DFT results

Calculations on monoclinic Rh2CoSe6(1 1 0) surface (No. 12) (3.6 Å film) with HSE06 hybrid DFT yield a WF of 4.89 eV.

Calculations on hexagonal CaLa2Ag6 (No. 191) with DFT (PBEsol) yield a D(E) averaged from about 0.2 eV below to about 0.2 eV above EF of 0.755 states/eV per atom, a Voigt–Reuss–Hill shear modulus of 17.35 GPa, an isotropic Young's modulus in the Voigt–Reuss–Hill (VRH) scheme of 47.28 GPa, a C11 of 110.6 GPa, a C12 of 79.16 GPa and a C13 of 44.08 GPa.

Calculations on tetragonal HfFeNiSi2(1 0 0) surface (No. 119) (7.4 Å film) with DFT (PBEsol) yield an E_surf of 2.72 J/m2.

Calculations on an antimony atom occupying a selenium lattice site (Sb_Se) in tetragonal Y2CdSe4 (No. 141) (1 in 16) with r2SCAN meta-GGA (remark: doubtful) yield a total spin magnetic moment of the cell of 1 Bohr magnetons.

With PET-OMat-S (machine-learned potential), we obtain for a neutral aluminum-on-nickel antisite defect (Al_Ni) in Heusler HfNi2Al (32-atom cell, from the pure elements) an E_f of 0.83 eV.

Calculations on tetragonal zirconium titanate(1 0 0) surface (No. 113) (4.7 Å film) with HSE06 hybrid DFT yield a calculated direct band gap of 5.343 eV. Experiment gives bulk ZrTiO4 (alloy, Pbcn) a band gap of 3.65 eV (diffuse reflectance at room temperature).

With r2SCAN meta-GGA, we obtain for a phosphorus atom occupying a tellurium lattice site (P_Te) (site 2 of 2) in monoclinic Sn6S2SeTe3 (No. 12) (1 in 9) (remark: doubtful: the cells may differ in a second way, such as a distortion that only some of them made, so their differences needn't come from the stated change) an a-axis length of 7.497 Å, a lattice constant b of 13.31 Å, a c-axis lattice parameter of 7.409 Å, a doped-site bond distance d_avg, averaged over the 6 nearest neighbours of 2.885 Å and a ΔV_atom/V_atom of 0.436 %.

Calculations on tetragonal TiIrRh2 (No. 123) with WC yield a D(E) averaged from about 0.4 eV below to about 0.4 eV above EF of 0.853 states/eV per atom.

With r²SCAN+SOC, we obtain for rhombohedral Pt3Te8(0001) surface (No. 148) (10.8 Å film) (remark: doubtful: it includes the strain energy of another functional's geometry) an E_surf of 0.35 J/m2.

Calculations on tetragonal NaAg4Cl5(1 0 0) surface (No. 139) (5.8 Å film) with HSE06 hybrid DFT (remark: doubtful: the cells may differ in a second way, such as a distortion that only some of them made, so their differences needn't come from the stated change) yield an IP of 6.32 eV.

Calculations on a silver atom occupying a cadmium lattice site (Ag_Cd) in rhombohedral CdZn3Se3Te (No. 160) (1 in 4) with DFT (PBEsol) yield a substitution energy of 1.41 eV.

Calculations on a cesium atom occupying a rubidium lattice site (Cs_Rb) in tetragonal RbF2 (No. 139) (1 in 8) with r²SCAN+D3(BJ)+SOC yield a substitution energy of -0.27 eV.

With DSH, we obtain for a copper atom occupying an indium lattice site (Cu_In) (site 2 of 2) in epsilon-indium monoselenide (1 in 16) a calculated width of the largest electronic gap close to EF of 0.663 eV and a calculated energy separation between the highest filled and lowest empty states of 0.589 eV. When undoped InSe (P-6m2) is measured, the band gap is 1.31 eV (4 K, near-band-edge photoluminescence peak).

With r2SCAN meta-GGA, we obtain for tetragonal Sr5Si2Bi (No. 140) a D(E) averaged from about 0.4 eV below to about 0.4 eV above EF of 0.295 states/eV per atom.

With r²SCAN+rVV10, we obtain for a cobalt atom occupying a magnesium lattice site (Co_Mg) in tetragonal magnesium acetylide (No. 136) (1 in 16) a calculated width of the largest electronic gap close to EF of 1.958 eV and a calculated energy separation between the highest filled and lowest empty states of 1.958 eV.

Calculations on La2SeSO2 (Cmc21) with AM05 yield a calculated band gap of 0.85 eV.

Calculations on orthorhombic TaVWSi6(0 1 0) surface (No. 42) (11.9 Å film) with PET-MAD-S 1.6 (machine-learned potential) yield an E_surf of 2.03 J/m2.

With HISS, we obtain for tetragonal MgSc5Ir4(1 1 0) surface (No. 123) (6.6 Å film) (remark: doubtful: it includes the strain energy of another functional's geometry) an E_surf of 1.90 J/m2.

Calculations on the (010) surface of BiIn3Se6 (P21/m) (6.2 Å film) with r2SCAN meta-GGA yield an EA of 4.71 eV.

With DFT (PBEsol), we obtain for a vanadium atom occupying a zirconium lattice site in tetragonal zirconium silicate (No. 141) (1 in 8) a total spin magnetic moment of the cell of 1 Bohr magnetons and a maximum atom-resolved spin moment of 0.904 Bohr magnetons.

Calculations on Se substituting for Br (site 3 of 5) in Li4CuBr5 (R3m) (1 in 15) with DFT (PBEsol) yield a substitution energy of 0.96 eV.

Calculations on an iodine atom occupying a chlorine lattice site (I_Cl) (2-fold site) in monoclinic WCl3Br (No. 12) (16.7% I) with evGW0@r²SCAN yield a calculated energy separation between the highest filled and lowest empty states of 1.309 eV.

Calculations on theta-manganese mononitride (No. 139) with PBEsol+DMFT yield a max. long-lived d moment (PM state) of 3.714 Bohr magnetons and a largest instantaneous d-shell magnetic moment of 3.891 Bohr magnetons.

With SevenNet-l3i5 (machine-learned potential), we obtain for a neutral boron vacancy defect (Vac_B) (site 3 of 3) in orthorhombic Ta2NbMoB4 (No. 38) (24-atom cell, from the pure elements) an E_f of 1.79 eV.